Calculated properties

DFT (PBEsol) predicts that CaMnPBr in P4/mmm (remark: not the ground state) has a volume of 22.1 Å³/atom.
DFT (PBE) gives NiAs-type palladium monoantimonide a density of states within about 0.2 eV of the Fermi level of 0.474 states/eV per atom and a mean Fermi velocity of 7.701 10⁵ m/s.
r2SCAN meta-GGA gives Ba₂SiN₂Cl₂ in C2/m (at 2 GPa) a bulk modulus of 43 GPa.
DFT (PBE) gives a sheet of nickelous oxide (NiO) (+0.8% uniaxial strain in its plane, at right angles to a shortest lattice vector) a magnetic moment of 0.59 μB/atom.
PBE+D3(BJ) gives NbMo₂TaS₈ in P6̄m2 (at 4 GPa) a theoretical band gap of 0.00 eV.
PET-OMat-S (machine-learned potential) gives silicon(IV) selenide (SiSe₂) in P3̄m1 (remark: doubtful: it includes the strain energy of another functional's geometry) a formation energy of -0.30 eV/atom. In the lab, SiSe2 (Ibam) shows a formation enthalpy of -180 kJ/mol (298 K, thermochemical tables).
PET-MAD-S 1.6 (machine-learned potential) predicts that NaCl-type yttrium monosulphide has a longitudinal speed of sound in a polycrystal of 5.604 km/s, a transverse speed of sound in a polycrystal of 2.966 km/s and an elastic Debye temperature of 356.8 K. When YS (Fm-3m) is measured, the longitudinal speed of sound is 5794 m/s (NaCl type, polycrystal), the transverse speed of sound is 3.18 km/s (from the elastic constants, on a single crystal) and the Debye temperature is 387 K (NaCl structure, from elastic constants, from measured elastic constants).
LDA+SOC predicts that Pt4SiGe3 in Pm has a theoretical band gap of 0.00 eV.